SnMo$_{3}$Se$_{3}$Te$_{5}$ in P3m1, #156 | PET-OMat-S (machine-learned potential) (remark: doubtful: it includes the strain energy of another functional's geometry) | enthalpy of formation -0.30 eV per atom
Mn$_{2}$Ir in Fd$\bar{3}$m, #227 | PBEsol | net magnetization 0.57 μB/atom
ScGe$_{2}$BiTe$_{5}$ in P3m1, #156, -3% (0001) biaxial strain, out-of-plane dimension fixed | B1WC | calculated E$_{g}$ (direct) 1.114 eV
Cr3Ir in Pm-3m | LDA | V/N 11.8 Å³ per atom; vs lab value: Cr3Ir (Pm-3n): volume 12.85 Å³/atom (diffraction)
Ag$_{7}$Ga in Pmmm, #47 | PBEsol | enthalpy of formation -0.02 eV per atom
C$_{6}$H$_{9}$N$_{3}$S$_{2}$ in P2$_{1}$, #4, (001) biaxial strain, ε = +1.2% | r2SCAN+D3(BJ)-ATM | V/N 12.0 Å³ per atom
MgCu$_{2}$SiSSe$_{3}$ in Cm, #8, (001) biaxial strain, ε = +0.8% | HSE06 | cell length a 8.005 Å | length of lattice vector b 8.034 Å | c lattice constant 6.644 Å | ρ$_{calc}$ 4.336 g/cm3 | mean NN distance 2.287 Å | shortest bond length from Cu to its first coordination sphere 2.310 Å
MgCdSe$_{2}$ in Amm2, #38 | PET-MAD-S 1.6 (machine-learned potential) | G$_{Hill}$ 9.33 GPa | Hill-averaged Young's modulus 24.93 GPa | Poisson's ratio (Voigt–Reuss–Hill average) 0.337 | polycrystalline P-wave velocity 2.978 km/s | shear sound speed (polycrystalline) 1.478 km/s | elastic Debye temperature θ$_{D}$ 161.4 K
Ca$_{2}$RuRhO$_{6}$ in C2/m, #12 | r²SCAN (remark: doubtful: the cells may be in different spin or electronic states, so their differences needn't come from the stated change) | enthalpy of formation -2.00 eV per atom
Tl4Se5Te in I4/m, at 1 GPa | r²SCAN | cell length a 9.639 Å | c lattice constant 5.908 Å | ρ$_{calc}$ 8.107 g/cm3 | mean NN distance 2.903 Å | shortest bond length from Tl to its first coordination sphere 2.964 Å | longest center-to-vertex distance in the Tl coordination polyhedron 3.164 Å
MgGeSi$_{2}$N$_{4}$ in I$\bar{4}$, #82 | r²SCAN | V/N 11.4 Å³ per atom
Ti$_{3}$Pt$_{2}$NiSi$_{3}$ in Cc, #9 | r²SCAN | calculated band gap E$_{g}$ 0.99 eV
lithium hexafluorosilicate in P321, #150 | HSE06 (remark: doubtful) | harmonic mean of the directional hole effective masses 4.462 m_0
Pd$_{2}$AuCuSn$_{4}$ in P$\bar{3}$m1, #164 | PET-OMat-S (machine-learned potential) | V/N 21.0 Å³ per atom
Ag$_{2}$CdSiSe$_{3}$Te in Cm, #8, pressure: 1.5 GPa | r2SCAN-L | m$_{e}$* 0.11 m_0
Mn$_{3}$Co$_{2}$Ni$_{7}$ in Pmmm, #47 | PBEsol | electronic density of states near the Fermi level (within about 0.4 eV) 1.309 states/eV per atom | spin polarisation near the Fermi level 18.57 % | highest spin moment of any atom 2.819 μB